Calculated properties

At the DFT (PBEsol) level, the (110) surface of ScTiIrNi [F-43m] (10.9 Å film) shows a computed band gap of 0.00 eV. According to DFT (r2SCAN), a neutral Zn_Ti center (site 2 of 3) in MoTi5Zn4 [#123] (supercell of 40 atoms) has a mean outward shift of the defect site's first shell of neighbours of -0.040 Å and a largest shift of a host atom of 0.116 Å. At the r2SCAN+rVV10 level, Ni3V [#194] (remark: doubtful: it includes the strain energy of another functional's geometry) shows an energy of formation of -0.20 eV per atom. According to rev-vdW-DF2, a slab model of the (110) surface of MoRu3Si2 (~8 Å thick, indexed on the ordered crystal's axes, outermost Ru replaced by Pt) has a density of states within about 0.2 eV of the Fermi level of 0.563 states/eV per atom. According to PET-MAD-S 1.6 (machine-learned potential), Pd2SbZr [#194] has a volume of 18.7 Å³ per atom. According to DFT (r2SCAN), Br substituting for N in Co3N [P6322] (1 in 6) (remark: doubtful) has a substitution energy of 3.14 eV. At the HSE03 level, a neutral Hf vacancy in HfZrGe2 [R-3m] (52-atom cell) shows a density of states within about 0.4 eV of the Fermi level of 0.279 states/eV per atom. According to DFT (PBEsol), a neutral Fe-on-Co antisite in FeCoNi2 [P-3m1] (36-atom cell) has a density of states within about 0.4 eV of the Fermi level of 1.086 states/eV per atom, a spin polarisation near the Fermi level of -49.99 %, a net spin moment of the cell of 49.6 μB and a largest spin moment on one atom of 2.643 μB. At the HSE06+D3(BJ) level, a 2D sheet of Mo2NbSe4Te2 [#8] (thickness 1 layer) shows a work function of 5.29 eV. At the DFT (PBEsol) level, the (100) surface of MgMnP [P4/nmm] (7.4 Å film) shows a surface energy of 1.49 J/m². According to SG4, the L21 Cu2InZr (110) surface (6.7 Å thick) has a work function of 4.31 eV. At the r2SCAN+SOC level, the LaMg2Pd (100) surface [#63] (10.7 Å thick) (remark: doubtful: it includes the strain energy of another functional's geometry) shows a surface energy of 1.01 J/m². According to DFT (r2SCAN), the (110) surface of AuZnGe [F-43m] (10.7 Å film) has a density of states within about 0.2 eV of the Fermi level of 0.253 states/eV per atom. According to r2SCAN+SOC, the (010) surface of BaCu2P4 [Fddd] (5.0 Å film) has a computed smallest direct gap of 0.334 eV. According to hybrid DFT (HSE06), ordered Ba2Cu2Te0.5S0.5Se2 [#2] has a mean distance from Te to its 2 nearest neighbours of 2.658 Å. According to hybrid DFT (HSE06), I substituting for Br (next to 2 Th) in a sheet of SrThBr6 (1 in 24) (remark: doubtful) has an ionization potential of 7.16 eV. At the DFT (r2SCAN) level, BaCoSi2 [#59] shows a lattice constant a of 3.882 Å, a lattice constant b of 6.441 Å and a lattice constant c of 6.468 Å. According to DFT (r2SCAN), Ba2CuH6 [#139] has a density of states within about 0.4 eV of the Fermi level of 0.132 states/eV per atom. At the DFT (r2SCAN) level, Ca3OSi [#74] shows a computed widest gap near the Fermi level of 0.304 eV and a computed gap between filled and empty levels of 0.304 eV. Experiment gives it a band gap of 0.87 eV (powder, diffuse reflectance). According to DFT (r2SCAN), the SnV (10-11) surface [#191] (7.6 Å thick) has a work function of 4.49 eV. According to SevenNet-l3i5 (machine-learned potential), Al2O3S3Si2 [#1] has a volume of 14.7 Å³ per atom. At the DFT (PBEsol) level, a neutral Ge vacancy (site 8 of 10) in Ge10SiC [Cm] (36-atom cell) shows a density of states within about 0.4 eV of the Fermi level of 0.191 states/eV per atom. According to hybrid DFT (HSE06), the AuCsSSe2 (001) surface [#15] (10.6 Å thick) has an ionization potential of 5.44 eV. According to optB88-vdW, a neutral Au vacancy in Mg4AuCu [I422] (48-atom cell, from the pure elements) (remark: doubtful: it includes the strain energy of another functional's geometry) has a defect formation energy of 2.01 eV. At the DFT (r2SCAN) level, a Pb_Ti center in Al3N4Ti [#139] (doped with 12.5% lead) shows a density of states within about 0.4 eV of the Fermi level of 0.293 states/eV per atom. At the TASK level, the (010) surface of MgCd2SSe2 [Cmc21] (10.9 Å film) shows an electron affinity of 3.03 eV. According to DFT (r2SCAN), Cd substituting for In in SrInB2O6 [R-3] (1 in 4) has a substitution energy of 3.18 eV. At the DFT (PBEsol) level, Rb4KF5 [I4/mmm] (remark: doubtful) shows a hole mass (harmonic mean over directions) of 2.723 m_e. According to optB88-vdW, PdRu4Si5 [#123] (remark: doubtful: it includes the strain energy of another functional's geometry) has an energy of formation of -0.31 eV per atom. At the DFT (r2SCAN) level, the Mg5Zn4 (100) surface [#139] (8.7 Å thick) shows a work function of 3.46 eV. At the mBEEF level, a Cl_I center (site 1 of 2) in Ba4I2PbSe [#10] (1/8 substitution) (remark: doubtful: it includes the strain energy of another functional's geometry) shows a substitution energy of -0.67 eV. According to DFT (PBEsol), a Bi_S center in Pt3Rb2S4 [#69] (1/16 substitution) (remark: doubtful: the moment doesn't fit the electron count, so bands are partly filled on this k-mesh) has a net spin moment of the cell of 0.503 μB and a largest spin moment on one atom of 0.079 μB.